Within evGW@r²SCAN, CdZn₂STe₂ (space group I4̄m2) is found to have a calculated widest gap in the density of states around EF of 1.866 eV and a calculated E_gap (HOMO-LUMO) of 1.866 eV.
Within r²SCAN, N-site P (PN) (site 1 of 2) in Zr₃CN₂ (space group P6̄m2) (site fraction 1/12) is found to have a ΔE_sub of 2.82 eV.
CoAuCu4Sn6 (space group C2/m) was studied in GGA-PBEsol, where its calculated energy band gap equals 0.00 eV.
Within r²SCAN, the (11-20) surface of LiLuSTe (space group P3m1) (12.2 Å film) is found to have an E_surf of 0.60 J/m².
Within HISS, the (010) Mg₂Zn₂Se₃Te surface (space group Cm) (film 4.2 angstroms in thickness) is found to have a calculated energy band gap of 3.98 eV.
Ta2Nb6Co (space group Immm) was studied in GGA-PBEsol, where its mean atomic volume equals 16.7 Å³/atom.
Within PET-OMat-S (machine-learned potential), the Ag-Au-Cu-Sn compound Ag₇AuCuSn₂ (space group Cm) is found to have a mean atomic volume of 18.4 Å³/atom.
A neutral Pt-on-Au antisite (PtAu) in Pt-Au-Cu compound Pt₂Au₂Cu₃ (space group P1̄) (28-site supercell) was studied in r²SCAN, where its density of states within about 0.4 eV of the Fermi energy equals 0.442 states/eV per atom.
Within MEAM (force field), the Mn-Fe-Co-Ni compound MnFeCo₂Ni₆ (space group P2₁/m) is found to have a shear sound speed (polycrystalline) of 3.078 km s⁻¹ and a Debye temperature ΘD from the average sound velocity of 457.8 K.
A slab model of the (0001) surface of Pt-Au compound Pt₃Au₂ (slab thickness ca. 12 Å, Miller indices {111} referred to the underlying cubic lattice) was studied in GGA-PBEsol, where its electron work function equals 6.04 eV.
In the lab, WSSe (P3m1) shows an optical gap of 1.84 eV (film, 1 layer, photoluminescence band centre). Within HSE06+D3(BJ), Br substituting for S in WSSe (space group P-6m2) (1 in 8) is found to have a calculated widest gap in the density of states around EF of 0.770 eV and a calculated E_gap (HOMO-LUMO) of 0.000 eV.
A neutral Ge vacancy in CrCo2Ge (space group Fm-3m) (32-atom cell, from the pure elements) was studied in MACE-MPA-0 (machine-learned potential), where its formation enthalpy equals 2.76 eV.
Si substituting for Sb in ScNi2Sb (space group Fm-3m) (1 in 8) was studied in WC, where its density of states within about 0.4 eV of the Fermi energy equals 0.498 states/eV per atom.
Within HSE06, the (110) Nb₃SiN surface (space group Cmcm) (film 12.5 angstroms in thickness) (remark: doubtful: it includes the strain energy of another functional's geometry) is found to have an E_surf of 2.55 J/m².
the Ru-Ir compound RuIr₄ (space group I4/m) was studied in GGA-PBEsol, where its density of states within about 0.2 eV of the Fermi energy equals 0.877 states/eV per atom.
Pb₃CdSeTe₃ (space group Amm2) was studied in r²SCAN+rVV10 (remark: doubtful: the gap is so narrow that the bands may be crossed or inverted), where its calculated energy band gap equals 0.12 eV.
Within PET-OMat-S (machine-learned potential), Sr-site Eu (EuSr) in Sr-Ag-Zn-Sn compound Sr₂Ag₄ZnSn₃ (space group C222) (site fraction 1/6) is found to have a ΔE_sub of -0.03 eV.
IrPd3Al4 (space group R3) was studied in LDA, where its density of states within about 0.4 eV of the Fermi energy equals 0.382 states/eV per atom.
Be₂Si₂P₃As (space group C2) was studied in r²SCAN+SOC, where its calculated widest gap in the density of states around EF equals 1.222 eV and its calculated E_gap (HOMO-LUMO) equals 1.222 eV.
Within MS-B86bl, the Ca-Pt-Ni compound Ca₂PtNi₃ (space group R3̄m) is found to have a density of states within about 0.4 eV of the Fermi energy of 0.762 states/eV per atom.
Y₆P₃TeSe₂ (space group P1̄) was studied in SCAN+rVV10, where its density of states within about 0.4 eV of the Fermi energy equals 0.318 states/eV per atom.
A neutral Sr vacancy in NaSrBO3 (space group P21/c) (48-atom cell) was studied in HSEsol, where its calculated widest gap in the density of states around EF equals 4.998 eV, its calculated E_gap (HOMO-LUMO) equals 0.093 eV, its total spin magnetic moment of the cell equals 2 μ_B and its largest on-site spin moment equals 0.220 μ_B.
Ti-site Zr (ZrTi) in Ti-Nb-Co-Al compound TiNbCo₅Al (space group P4/mmm) (site fraction 1/4) was studied in PBEsol+DMFT, where its highest long-lived on-site d-electron moment in the paramagnetic (PM) phase equals 0.446 μ_B and its largest unscreened (instantaneous) d-shell local moment equals 1.738 μ_B.
Within MEAM (force field), the Cr-Mn-Ni compound CrMnNi₄ (space group Amm2) is found to have a compression modulus of 178 GPa.
Within LDA, an ultrathin sheet of lithium palladium bromide (Li₂PdBr₆) (space group P3̄1m) (layer count 1) is found to have an ionisation energy of 7.13 eV.
Within HSE06, the (11-20) surface of RuCoCu2Al6 (space group P3m1) (4.1 Å film) is found to have a density of states within about 0.2 eV of the Fermi energy of 0.514 states/eV per atom.
Within GGA-PBEsol, a (001) slab of zirconium molybdenum silicide (ZrMoSi) (space group Pnma) (film 12.3 angstroms in thickness) is found to have an electron work function of 4.18 eV.
Within GGA-PBEsol, a (101) slab of Rh-Cu-Zn compound RhCu₄Zn₅ (space group P4/mmm) (film 11.6 angstroms in thickness) is found to have an E_surf of 1.79 J/m².
Within SevenNet-l3i5 (machine-learned potential), Ta-site Sb (SbTa) (site 1 of 2) in tantalum tungsten molybdenum sulfide (Ta₂WMoS₈) (space group P3m1) (site fraction 1/6) (remark: doubtful: it includes the strain energy of another functional's geometry) is found to have a ΔE_sub of 3.98 eV.
europium(II) molybdate (space group I4₁/a) was studied in HSE06, where its largest on-site spin moment equals 6.760 μ_B.
Within HSEsol, Pt-site Pd (PdPt) in Nb-Mo-Pt compound NbMo₅Pt₂ (space group P4̄m2) (site fraction 1/8) is found to have a density of states within about 0.4 eV of the Fermi energy of 0.721 states/eV per atom.
Within r²SCAN, Hg-site In (InHg) in mercuric selenide (space group P4₂/mnm) (site fraction 1/16) is found to have an a of 7.558 Å, a unit-cell parameter c of 4.401 Å, an average of the 4 shortest interatomic distances from the doping site of 2.636 Å and a relative variation of the volume per atom of 0.865 %.